Calculated properties

* CdZnGeO4 (P2/m): PBEsol theoretical smallest direct gap 0.880 eV
* monoclinic HfO2, -2.25% biaxial strain in the (001) plane: WC theoretical smallest direct gap 4.139 eV [observed: unstrained HfO2 (monoclinic, P21/c): smallest direct gap = 5.61 eV (powder, 300 K, diffuse reflectance)]
* Ga2STe2 (Imm2), +1.5% biaxial strain in the (100) plane, other dimensions held: TASK theoretical smallest direct gap 2.567 eV
* GeS2 (Fd-3m): evGW0@PBEsol theoretical smallest direct gap 1.363 eV